Formula; Space group; Case; Method; Remark; Result; lab value
K2Na2H4SeS3; Cm; -; DFT (LDA); -; calculated band gap 2.6 eV; -
rutile-type ZrO2; -; biaxially strained by +3.6% in the (001) plane; GW (G0W0 from PBE); -; calculated minimum vertical band gap 5.024 eV; unstrained ZrO2 (monoclinic, P21/c): smallest direct gap = 5.3 eV (electron energy loss spectroscopy)
Rb3LiV2O7 (rubidium lithium vanadium oxide); C222_1; -; PBE+U; -; enthalpy of formation -2.4 eV per atom; -
ordered PbS0.5Se0.5; P4mm; -; hybrid DFT (HSE06); -; calculated band gap 0.6 eV; PbS0.5Se0.5 (alloy, Fm-3m): band gap = 0.33 eV (300 K)
Al2NP; R3m; +1.5% biaxial strain in the (0001) plane; revPBE; -; lowest zone-center optical phonon frequency (negative if imaginary) 153.1 cm-1; -
RbCs2AsBr6; Fm-3m; -; DFT-PBEsol; -; average electron effective mass 0.46 m_0; -
In6ClBr5; C2/m; -; DFT-PBEsol; -; V/N 29 Å³/atom; -
SnSi2Ge3; Cc; biaxially strained by +1.5% in the (001) plane; DFT (r2SCAN); -; "length of lattice vector a 7.112 Å; b lattice parameter 12.34 Å; c 6.975 Å; ρ_calc 4.524 g cm⁻³; ⟨d_NN⟩ 2.450 Å; shortest bond length from Sn to its first coordination sphere 2.606 Å"; -
VTiSiGe; Pmm2; -; DFT-PBE; doubtful: it includes the strain energy of another functional's geometry; enthalpy of formation -0.3 eV per atom; -
Sn8SiC; Imm2; -; PET-OMAD-S (machine-learned potential); -; B_0 53 GPa; -
2H-AlAgO2; -; biaxially strained by +0.5% in the (0001) plane; PBE+D3(BJ); -; calculated minimum vertical band gap 2.423 eV; -
Si3As4; P6_3/m; -; PET-OMAD-S (machine-learned potential); -; enthalpy of formation 0.2 eV per atom; -
InAlN2; P3m1; +1.5% uniaxial strain along [0001]; WC; -; calculated minimum vertical band gap 0.863 eV; Al0.5In0.5N (alloy, wurtzite, P63mc): optical gap = 2.56 eV (film, sputtered on sapphire, degenerate n-type 10^20-10^21 cm-3, Burstein-Moss shifted)
Au2ZnSnSe4 (gold zinc tin selenide); I-42m; -; DFT-PBEsol; -; "length of lattice vector a 5.844 Å; c 11.97 Å; ρ_calc 7.259 g cm⁻³; ⟨d_NN⟩ 2.514 Å"; -
Li-Tl-Ga-Bi compound LiTl3Ga3Bi; P4mm; -; DFT-PBEsol; -; "length of lattice vector a 4.874 Å; c 7.910 Å; ρ_calc 9.175 g cm⁻³; ⟨d_NN⟩ 2.941 Å"; -
Zr4C3N; R-3m; -; DFT-PBEsol; -; "ρ_calc 6.868 g cm⁻³; ⟨d_NN⟩ 2.301 Å; length of lattice vector a 3.288 Å; c 32.14 Å; avg. NN distance at the Zr site (6 neighbors) 2.324 Å"; -
zinc-blende BN; -; -; DFT (r2SCAN); -; low-frequency dielectric constant 7; static permittivity = 7.1 (300 K, infrared reflectivity)
TiO2 (titanium oxide); P2_1/c; at the lattice parameters of HfO2; HSE06+D3(BJ)-ATM; -; calculated minimum vertical band gap 4.034 eV; unstrained TiO2 (anatase, I41/amd): smallest direct gap = 3.98 eV (experiment quoted from earlier work)
TaSnSe4; P2/m; -; PBE+D3(BJ); -; V/N 24 Å³/atom; -
VNbC2; P-6m2; -1.5% biaxial strain in the (0001) plane; MACE-MPA-0 (machine-learned potential); -; "E(ε) − E(0) 7.092 meV atom⁻¹; half-trace of the in-plane stress tensor (compression negative) -7.437 GPa"; -
ordered W0.75Mo0.25O3; I4mm; -2.4% [110] uniaxial strain, lateral dimensions fixed; PET-OMAD-S (machine-learned potential); -; "E(ε) − E(0) 8.038 meV atom⁻¹; uniaxial normal stress (compression negative) -7.742 GPa"; -
Zn4S2SeTe; Pmm2; -2% biaxial strain in the (010) plane; HSE06@PBE; -; calculated minimum vertical band gap 2.069 eV; -
Ag2CoVF7 (silver cobalt vanadium fluoride); Imma; -; PBE+U; -; magnetization M 0.1 μ_B/atom; -
Co; Im-3m; -; optB86b-vdW; -; magnetization M 1.7 μ_B/atom; saturation moment per atom = 1.41 μB (bcc)